First-principles data

In₂C [P6₃/mmc, no. 194] / DFT (r2SCAN) / ΔHf 0.67 eV/atom
chalcopyrite magnesium germanium diphosphide / hybrid DFT (HSE06) (remark: doubtful: it includes the strain energy of another functional's geometry) / ΔHf -0.38 eV/atom
HfVNi2Ge4 [P4mm], on the lattice of HfTiNi2Ge4 / DFT (PBEsol) / magnetization M 0.12 μB per atom
dinickel silicide (Ni₂Si) [P-62m, no. 189] / AM05 / V/N 10.6 A^3/atom [expt.: Ni2Si (P63/mmc): volume 10.22 Å³/atom (diffraction)]
wolframite-type ScTaO4 [P2/c], +1.5% biaxial strain in the (010) plane, other dimensions held / DFT (PBEsol) (remark: without LO-TO splitting) / highest phonon wavenumber at q = 0 (without LO–TO splitting) 790 cm⁻¹
rhombohedral lanthanum iron oxide / HSE12 / magnetization M 1.00 μB per atom [expt.: LaFeO3 (orthorhombic perovskite, Pnma): saturation moment per atom 0.0088 μB (single crystal, in a saturating field, weak ferromagnetic moment of canted antiferromagnet)]
Ru₂Ni [I4/mmm, no. 139] / DFT (PBEsol) / direction-averaged ρλ 4.969 10⁻¹⁶ Ω m² / resistivity–mean free path product in the basal plane 4.235 10⁻¹⁶ Ω m² / ρλ along the c-axis 7.603 10⁻¹⁶ Ω m² / VRH Poisson's ratio 0.271 / longitudinal sound velocity vl (polycrystalline) 6.554 km/s / vt (polycrystal) 3.676 km/s
BaMg3S4 [P63/mmc] / BEEF-vdW / ΔHf -1.60 eV/atom
Al2SSe2 [Cc] / DFT (PBEsol) / average electron effective mass 0.22 m0
Ta₂Ni₃Rh [R-3m, no. 166] / DFT (LDA) / V/N 12.9 A^3/atom
RuIr2CuAl4 [P4mm] / DFT (r2SCAN) / ΔHf -0.80 eV/atom
IBr₃Cl₄ [Pm, no. 6] / rVV10 (remark: doubtful) / harmonic mean of the directional hole effective masses 2.100 m0
Ag₂ZnSiS₄ [I-42m, no. 121] / B3PW91 / computed bandgap energy 2.68 eV [expt.: Ag2ZnSiS4 (monoclinic, Pc): band gap 3.28 eV (direct)]
In₂GaN₃ [Imm2, no. 44] / DFT (r2SCAN) / frequency of the lowest Γ-point optical mode (negative values denote imaginary frequencies) 108.0 cm⁻¹ / κl,avg (300 K) 66.42 W m-1 K-1 / isotopically pure lattice thermal conductivity κ_pure at room temperature, averaged over x, y and z 68.44 W m-1 K-1
Al₄P₂AsSb [Pmm2, no. 25], at 2 gigapascals / PET-OMAD-S+D3(BJ) (machine-learned potential) / κl,avg (300 K) 23.83 W m-1 K-1 / isotopically pure lattice thermal conductivity κ_pure at room temperature, averaged over x, y and z 24.08 W m-1 K-1
Ba₂Sc₂O₅ [P4/mmm, no. 123], at 6 gigapascals / LAK / computed Eg^dir 1.954 eV
Pt₅RuGe₂Si [Amm2, no. 38] / DFT (LDA) / N(E) within ~0.2 eV of EF 0.440 states/eV per atom
KLuO2 [P63/mmc] / DFT (LDA) / V/N 14.4 A^3/atom
VRuIrPt [Pmmm] / MACE-MPA-0 (machine-learned potential) / ΔHf -0.39 eV/atom
LaY₂Ga [P4/mmm, no. 123] / hybrid DFT (HSE06) / computed bandgap energy 0.00 eV
Ba₃Ca₂As₄ [C2/m, no. 12] / PET-MAD-S 1.6 (machine-learned potential) / ΔHf -1.33 eV/atom
YSc₂InN₄ [Pmm2, no. 25], biaxial ε∥ = +1%, (010) plane / vdW-DF-cx / computed bandgap energy 0.67 eV
W₂Ti₂S₇Se [P3m1, no. 156], biaxial ε∥ = +3%, (0001) plane / OFR2 / N(E) within ~0.4 eV of EF 0.310 states/eV per atom
TaWSe₃S [Pm, no. 6] / HSE06+D3(BJ) / ΔHf -0.85 eV/atom